DFT results

LAK gives rock-salt ytterbium monoselenide in #225 a bulk modulus of 55 GPa. Experiment gives it a bulk modulus of 61 GPa. optB88-vdW predicts that LuMnO₃ (lutetium manganite) in #185 has a bulk modulus of 167 GPa. r2SCAN+rVV10 gives hcp ruthenium a bulk modulus of 350 GPa. Measurements on it find a bulk modulus of 319.1 GPa (hcp, powder, 300 K, XRD compression curve to 151 GPa). r2SCAN+rVV10 gives ErPdSb in F-43m a bulk modulus of 104 GPa. PET-OMAD, Reuss's bound at 300 K, on a structure that the potential relaxed and DFT didn't predicts that delta-titanium nitride has a bulk modulus of 264 GPa. In the lab, it shows a bulk modulus of 318 GPa (rock-salt). vdW-DF3-opt2, Reuss's bound, as under hydrostatic pressure predicts that NaSi₃BO₈ in #2 has a bulk modulus of 70 GPa. Experiment gives NaSi3BO8 (P-1) a bulk modulus of 69.8 GPa (triclinic feldspar, B ordered in T1o, single crystal, 300 K, high-pressure single-crystal X-ray diffraction). revPBE predicts that B2 TiNi in Pm-3m has a bulk modulus of 152 GPa. As measured, it has a bulk modulus of 140 GPa (B2). DFT (r2SCAN) predicts that AlB2-type titanium diboride has a bulk modulus of 261 GPa. Experiment gives it a bulk modulus of 240 GPa (hexagonal, from single-crystal elastic constants). MS2 predicts that WB₄ (tungsten tetraboride) in #194 has a bulk modulus of 311 GPa. As measured, WB4 (hexagonal hP10, P63/mmc) has a bulk modulus of 262.5 GPa (single crystal, 295 K, single-crystal X-ray diffraction under pressure to 54 GPa). HSEsol predicts that rutile ZnF2 in P42/mnm has a bulk modulus of 120 GPa. In experiments on it, the bulk modulus is 110.54 GPa (rutile, 298 K, adiabatic, Hill average of single-crystal constants, ultrasonic pulse). RPBE predicts that cubic boron arsenide has a bulk modulus of 125 GPa. Experimentally, BAs (F-43m) has a bulk modulus of 142 GPa (cubic, single crystal). r2SCAN, Reuss's bound, as under hydrostatic pressure predicts that monoclinic cesium dihydrogen phosphate in #11 has a bulk modulus of 23 GPa.